DFT results

## InAl4As5 [C2]
hybrid DFT (HSE06) results
calculated band gap: 2.0 eV

## ThRu3Si2 [P6/mmm, no. 191], compare: mixture
DFT-PBEsol results
volume in PBEsol: 16.08 Å³ per atom
formation energy in PBEsol: -0.750 eV per atom

## rock-salt YSb
hybrid DFT (HSE06) results
volume: 30 Å³ per atom
experiment: volume 29.28 Å³/atom (diffraction)

## RuTcI4Cl2 [C2/m, no. 12]
r²SCAN+rVV10 results
calculated band gap: 0.6 eV

## RbBrCl2 [P4/mmm, no. 123]
DFT (r2SCAN) results
formation energy: -1.2 eV per atom
experiment: RbBrCl2 (phase not stated): formation enthalpy -116.2 kcal/mol (298 K)

## K2MgIrO6 [Fm-3m, no. 225]
DFT-PBE results
volume: 13 Å³ per atom

## Cs2KCeI6 [I4/m]
r²SCAN+U results
remark: the magnetic order is undecided
net magnetic moment: 0.1 μB per atom

## Na2HF [Pnma, no. 62]
DFT-PBE results
formation energy: -1.4 eV per atom

## Rb2TeO4 [I4/mmm]
DFT (r2SCAN) results
formation energy: -1.5 eV per atom

## Mg3Fe2O5 [Cm, no. 8]
r²SCAN+U results
calculated band gap: 0.0 eV

## SbBr4Cl [C2/m]
hybrid DFT (HSE06) results
calculated least direct gap: 1.97 eV

## Fe7ZnC [I-4m2, no. 119], transition: Curie
PBE force theorem, mean field results
mean-field Curie temperature by the force theorem: 1535 K